Computed values

MACE-MPA-0 (machine-learned potential) run on AlCd2 intermetallic (I4/mmm), on the lattice of AlAu2 (remark: without LO-TO splitting) finished: ω_max(Γ) = 291 cm^-1
PBE run on zirconium monosilicide (Cmmm) finished: average DOS within approximately ±0.2 eV of the Fermi level = 0.449 states/eV per atom, mean carrier speed at the Fermi energy = 4.920 10⁵ m/s
PBEsol run on ordered Na0.5Li0.5CuSe (P4mm), -1.5% uniaxial strain along [001] finished: lowest zone-centre optic mode frequency (negative when imaginary) = 62.56 cm^-1
PBEsol run on A-type scandium sesquioxide finished: calculated lowest direct bandgap = 3.873 eV; vs measured: Sc2O3 (Ia-3): band gap 6.3 eV
HSE06 run on cubic gallium mononitride finished: calculated lowest direct bandgap = 2.597 eV; vs measured: band gap 3.28 eV (zinc blende, direct)
PBE run on magnesium gallium phosphide (MgGa2P2) (R-3m) finished: average DOS within approximately ±0.2 eV of the Fermi level = 0.077 states/eV per atom, VRH shear modulus G = 41.09 GPa, E_Hill = 102.5 GPa, stiffness matrix element C11 = 132.6 GPa, stiffness matrix element C12 = 38.13 GPa, stiffness matrix element C13 = 33.53 GPa
SevenNet-0 (machine-learned potential) run on FNa2S2Y (Cmmm) finished: VRH shear modulus G = 21.96 GPa, E_Hill = 57.96 GPa, Poisson's ratio (Voigt–Reuss–Hill average) = 0.319, longitudinal acoustic velocity (polycrystalline average) = 5.482 km s⁻¹, S-wave velocity of the polycrystalline material = 2.824 km s⁻¹, θ_D^el = 336.5 K
PBE run on InGaPAs (Pmn21), +1% biaxial strain in the (001) plane finished: average volume per atom = 25.3 Å^3/atom
LDA run on Ti4CN3 (Pmmm), -3% biaxial strain in the (010) plane finished: average volume per atom = 8.8 Å^3/atom
PET-OMat-S (machine-learned potential) run on indium chromium oxide (InCrO3) (R3c), -2% biaxial strain in the (11-20) plane finished: average volume per atom = 11.3 Å^3/atom
r2SCAN run on In3Cu5O4 (Cm) finished: average volume per atom = 15.8 Å^3/atom
PBE run on magnesium nickel germanide (MgNiGe) (Pnma) finished: calculated lowest unoccupied minus highest occupied band energy on the Brillouin-zone sampling grid (can exceed the band gap, 0 if smaller than 0.1 eV) = 0.00 eV
PBE+D3(BJ) run on SbScSeTe2 (C2/m) finished: average volume per atom = 28.4 Å^3/atom
LDA run on Ag7CuNi4Sn4 intermetallic (Pm) (remark: doubtful: it includes the strain energy of another functional's geometry) finished: heat of formation = 0.09 eV atom⁻¹
PBEsol run on diantimony tritelluride, 2D form (remark: doubtful) finished: direction-averaged hole mass m_h (harmonic mean) = 0.711 mₑ
PBEsol run on BaCaHf2O6 (Pm), +0.75% uniaxial strain along [010] finished: energy relative to the unstrained structure = 0.526 meV atom⁻¹, uniaxial stress (tension positive) = 1.621 GPa